First-principles data

Ba8Pb2AsP (space group Amm2, No. 38) | AM05 | density of states within about 0.4 eV of the Fermi level 0.587 states/eV per atom
ScCrB2O6 (space group R-3, No. 148) | r2SCAN meta-GGA | largest spin moment on one atom 2.910 μB
InAlP2 (space group P-4m2), -1% uniaxial strain along [001] | GFN1-xTB (tight binding) | energy relative to the unstrained cell 0.365 meV/atom | uniaxial stress, positive in tension -0.484 GPa
TiNbC2 (space group P4/mmm, No. 123), at 4.5 GPa | MACE-MPA-0 (machine-learned potential) (remark: without LO-TO splitting) | top optical phonon 584 cm-1
indium(I) bromide, 2D form | GGA-PBE | hole mass (harmonic mean over directions) 0.484 m_e | mean in-plane Young's modulus of the sheet 11.95 N/m
4H-ZnS (space group P63mc), -0.8% biaxial strain in the (0001) plane | HSE06@PBE | calculated band gap 3.21 eV; vs lab value: unstrained ZnS (4H, P63mc): band gap 3.85 eV
GeGa2Te4 (space group R-3m, No. 166), -1.5% uniaxial deformation along [0001] | rev-vdW-DF2 | density of states within about 0.2 eV of the Fermi level 0.442 states/eV per atom | energy relative to the unstrained cell 0.721 meV/atom
SrAl2Te4 (space group I422, No. 97), same cell size and shape as BaAl2Te4 | rev-vdW-DF2 | bulk modulus 20 GPa
RbAgO (space group P4/nmm), on the lattice of RbKO | GGA-PBEsol (remark: doubtful) | hole mass (harmonic mean over directions) 2.863 m_e
TaNbRh6 (space group P4/mmm, No. 123) | PET-OMat-S (machine-learned potential) (remark: without LO-TO splitting) | top optical phonon 214 cm-1
antifluorite Mg2Sn (space group Fm-3m) | r2SCAN meta-GGA | shear modulus (Hill average) 36.02 GPa | Young's modulus (Hill average) 85.71 GPa | elastic constant C11 87.87 GPa | elastic constant C12 25.13 GPa | elastic constant C44 39.50 GPa; vs lab value: shear modulus 34.2 GPa (Voigt average from measured stiffnesses), C11 82.4 GPa, C12 20.8 GPa (sound velocities), C44 36.6 GPa (sound velocities)
InAlCO (space group P3m1, No. 156), under biaxial strain of -2.4% in the (0001) plane | GGA-PBEsol | strain normal to the (0001) plane 1.841 %